Calculated properties

trigonal In4Bi (space group P-3m1, no. 164)
functional: r2SCAN+SOC
volume: 28.1 Å³ per atom

rhombohedral Te2P2Se (space group R-3m, no. 166)
functional: PBEsol+D3
volume: 23.5 Å³ per atom

Ru
functional: N12
lowest optical phonon at the zone centre (negative if imaginary): 195.2 cm⁻¹

ZnAl2O4 spinel (space group Fd-3m), -0.75% uniaxial strain along [110]
functional: rigid-ion Morse (force field)
remark: without LO-TO splitting
top optical phonon: 963 cm⁻¹
experiment: unstrained ZnAl2O4 (Fd-3m): highest zone-centre phonon 758 cm⁻¹ (single crystal, Raman)